B4PAsSb2 (P3m1) / DFT-PBEsol / theoretical smallest valence-to-conduction band gap at the same k-point: 0.586 eV
HfZrCN (R3m) / DFT-r2SCAN / density of states within about 0.2 eV of the Fermi energy: 0.229 states/eV per atom / mean Fermi speed: 8.785 10⁵ m/s
Co<sub>2</sub>PdNi<sub>3</sub> (P3m1), -3% equibiaxial strain in (0001) / DFT-PBEsol / a-axis length: 2.449 Å / c-axis length: 12.44 Å / density ρ: 10.29 g/cm^3 / mean nearest-neighbour (NN) spacing: 2.433 Å / min. Pd–1NN distance: 2.449 Å / longest center-to-vertex distance in the Pd coordination polyhedron: 2.650 Å
TiTaW<sub>2</sub>N<sub>4</sub> (P3m1), P = 4.5 GPa / DFT-PBE / theoretical energy band gap: 0.0 eV
NbCoSn (F-43m), +1.5% biaxial strain in the (001) plane / PET-OMat-S+D3(BJ) (machine-learned potential) / E(ε) − E(0): 7.803 meV/atom / average in-plane normal stress (+ tensile, − compressive): 4.840 GPa
CuBS2 (I-42d), +0.5% biaxial strain in the (001) plane / DFT (LDA) / cell volume per atom: 14 Å^3/atom
CaZn<sub>3</sub>O<sub>4</sub> (Cm) / DFT-PBEsol / theoretical energy band gap: 1.3 eV
InAlNSb (P3m1), +2% strain applied along the [0001] axis / DFT-PBE / cell volume per atom: 22 Å^3/atom
GeSiN<sub>2</sub>O (Cc), +1.5% equibiaxial strain in (001) / HSE06@PBE / theoretical smallest valence-to-conduction band gap at the same k-point: 5.171 eV
BaAg<sub>2</sub>Se<sub>2</sub> (I4/mmm), +1% equibiaxial strain in (001) / SevenNet-0 (machine-learned potential) / lowest zone-center optical phonon frequency (negative if imaginary): 40.58 1/cm
TiSiO<sub>4</sub> (Cmmm) / MACE-MPA-0 (machine-learned potential) / formation enthalpy: -2.9 eV atom⁻¹
rock salt GeC (Fm-3m), (001) biaxial strain, ε<sub>∥</sub> = +3%, ε<sub>⊥</sub> = 0 / DFT-PBEsol / lowest zone-center optical phonon frequency (negative if imaginary): -144.4 1/cm
Li<sub>6</sub>MgCl<sub>8</sub> (Fm-3m) / PBE+D4 / hole eff. mass (directional harmonic avg.): 1.110 m0
InGaAlN<sub>3</sub> (P3m1) / DFT-PBE / G<sub>H</sub>: 81.31 GPa / Hill-averaged Young's modulus: 207.8 GPa / elastic constant C<sub>11</sub>: 280.4 GPa / elastic constant C<sub>12</sub>: 93.35 GPa / elastic constant C<sub>13</sub>: 78.25 GPa
Ti<sub>2</sub>PBr (P-6m2), (0001) biaxial strain, ε<sub>∥</sub> = +2%, ε<sub>⊥</sub> = 0 / DFT-PBE / theoretical energy band gap: 0.0 eV
In2MnO5 (Cmc21) / PBE+U / cell volume per atom: 13 Å^3/atom
CaB12Si (P4/mmm) / DFT-PBEsol / cell volume per atom: 10 Å^3/atom
CuPt-type InAlP<sub>2</sub> / PET-MAD-S 1.6 (machine-learned potential) / cell volume per atom: 23 Å^3/atom
ReSTe (F-43m), +0.75% biaxial strain in the (001) plane / SevenNet-0 (machine-learned potential) / cell volume per atom: 23 Å^3/atom [measured: unstrained ReSTe (F-43m): volume = 21.19 Å³/atom (diffraction)]
KWN2F (P4/mmm) / DFT-PBE / formation enthalpy: -0.8 eV atom⁻¹
Pd (Im-3m) / vdW-DF2 / cell volume per atom: 17 Å^3/atom [measured: Pd (Fm-3m): volume = 14.75 Å³/atom (diffraction)]
PdNi<sub>3</sub>GeSi<sub>3</sub> (Pm) / DFT-PBE / density of states within about 0.2 eV of the Fermi energy: 0.276 states/eV per atom
HfSiO<sub>4</sub> (Imm2) / TPSS / cell volume per atom: 24 Å^3/atom [measured: HfSiO4 (I41/amd): volume = 10.73 Å³/atom (diffraction)]
MgI<sub>2</sub>O<sub>6</sub> (P2<sub>1</sub>) / DFT (LDA) / hole eff. mass (directional harmonic avg.): 2.136 m0